Formula, Space group, Case, measured, Method, Remark, Result
3C-SiC, F-43m, "(110) surface, 7.7 Å film, hydrogen-capped", bulk SiC (F-43m): band gap = 2.3 eV, PBE, -, calculated E_gap 2.1 eV
MoS2, -, "Fe substituting for Mo in a sheet, 25% Fe", -, LDA, -, electron affinity χ 5.1 eV
hexagonal MoTaSe₄, "P-6m2, #187", "neutral missing Mo atom, 24-atom cell, μi = μi(pure element)", -, PET-OMAD-S (machine-learned potential), doubtful: it includes the strain energy of another functional's geometry, formation energy 5.0 eV
orthorhombic MoTi, "Cmmm, #65", "(010) facet, 11.5 Å thick layer", -, PBE, -, work function φ 4.6 eV
cubic K₃SbS₄ (potassium tetrathioantimonate), "I-43m, #217", "(001) facet, 15.3 Å thick layer", -, PW91, -, electron affinity χ 3.3 eV
rhombohedral Ga₂TeSe, "R3m, #160", "sheet, 1 layer thick", -, LDA, doubtful: it includes the strain energy of another functional's geometry, E_f -0.4 eV/atom
rock-salt caesium chloride, "Fm-3m, #225", "(110) facet, 17.5 Å thick layer", bulk CsCl (Pm-3m): band gap = 8.3 eV, HSE06+D3(BJ), -, "calculated direct gap Eg,dir 5.324 eV"
Mg3CTe, Pm-3m, "neutral C vacancy, 35-atom cell, from the pure elements", -, PBE, doubtful: it includes the strain energy of another functional's geometry, formation energy 1.6 eV
ReNa₂IBr₅, -, sheet, -, PBEsol, -, electron affinity χ 5.1 eV
ZnAs, Pbca, "(010) surface, 11.0 Å film", -, HSE06@PBE, -, VBM depth below vacuum 5.2 eV
hexagonal WSeS (tungsten sulfide selenide), "P-6m2, #187", "vanadium substituting for W (next to 3 S and 3 Se), dopant: V, 25%", -, SCAN, -, net magnetic moment of the simulation cell (spin only) 0.980 μB; maximum local spin moment 1.021 μB
permingeatite (Cu₃SbSe₄), -, "Br substituting for Se, 1/16 substitution", -, PBE, -, electronic density of states near the Fermi level (within about 0.4 eV) 0.445 states/eV per atom
monoclinic MoWSTe₃, "Cm, #8", -, -, vdW-DF-cx, -, "calculated direct gap Eg,dir 0.982 eV"
TaW3, Fm-3m, "neutral W-on-Ta antisite, 32-atom cell, Ta-rich", -, PET-MAD-S 1.6 (machine-learned potential), -, formation energy 0.3 eV
wurtzite aluminum monophosphide, "P6₃mc, #186", "(10-10) facet, 6.7 Å thick layer", -, LAK, -, electron affinity χ 3.7 eV
trigonal Ge₂Al₂S₅, "P-3m1, #164", -, -, LDA, -, calculated E_gap 0.0 eV
orthorhombic NiZrSi₂, "Pmn2₁, #31", "(100) facet, 7.7 Å thick layer", -, PBE, -, mean nearest-neighbour (NN) spacing 2.433 Å; geometric slab thickness excluding atomic radii 6.078 Å; closest atom–atom distance 2.305 Å
monoclinic CdMgI₄, "C2/m, #12", -, -, LDA, doubtful: it includes the strain energy of another functional's geometry, E_f -1.2 eV/atom
rhombohedral Al₅P₂As₃, "R3m, #160", -, -, r²SCAN, -, E_f -0.7 eV/atom
chalcopyrite CuGaTe2, I-42d, "(110) surface, 8.6 Å film", -, PBEsol, doubtful: it includes the strain energy of another functional's geometry, surface formation energy 0.4 J m⁻²
dicesium tin hexaiodide double perovskite, -, -, -, PBEsol, -, bulk elastic modulus 11 GPa
VSe2, P-3m1, -, -, PBE, not the ground state, net spin moment 0.2 μB/atom
trigonal GaCaLiAs₂, "P3m1, #156", -, -, PBEsol, -, cell volume per atom 21 Å³ per atom
hcp Fe, P63/mmc, "(10-10) surface, 17.0 Å film", -, PBE, doubtful, mean nearest-neighbour (NN) spacing 2.391 Å; geometric slab thickness excluding atomic radii 15.41 Å; closest atom–atom distance 2.364 Å
wurtzite cadmium(II) telluride, "P6₃mc, #186", "(11-20) facet, 6.9 Å thick layer", -, bond-order (force field), doubtful: this method may have relaxed the cell to another structure than the given one, surface formation energy 0.6 J m⁻²
orthorhombic Sb₂Se₃ (diantimony triselenide), "Pnma, #62", -, "formation enthalpy = -127.9 kJ/mol (powder, 298.15 K, direct-synthesis block calorimetry)", PBE+D3(BJ), -, E_f -0.3 eV/atom
Fe2Se3O9, P63/m, "neutral Fe vacancy, 28-atom cell", -, PBE+U, not the ground state, net magnetic moment of the simulation cell (spin only) 12 μB; maximum local spin moment 4.170 μB
trigonal Ca₂BaS₃, "P-3m1, #164", "(11-20) facet, 8.3 Å thick layer", -, HSE06@PBE, -, calculated E_gap 3.3 eV
monoclinic Al₉Sc₉S₂N₁₆, "Cm, #8", middle pair, -, LDA, doubtful: it includes the strain energy of another functional's geometry, pair binding energy (negative = bound) -1.734 eV
monoclinic HfSnGeSiO₈, "Pm, #6", -, -, PBEsol, -, ε(0) 16
trigonal Bi₂Mg₂Ba, "P-3m1, #164", "Sn substituting for Bi, dopant: Sn, 8.33%", -, r2SCAN+D3(BJ), -, calculated largest spacing between adjacent energy levels near the Fermi level 0.949 eV; calculated E_LUMO − E_HOMO 0.000 eV
monoclinic Rh₃Te₄, "C2/m, #12", "(001) facet, 11.9 Å thick layer", -, PBEsol, -, mean nearest-neighbour (NN) spacing 2.578 Å; geometric slab thickness excluding atomic radii 10.95 Å; closest atom–atom distance 2.547 Å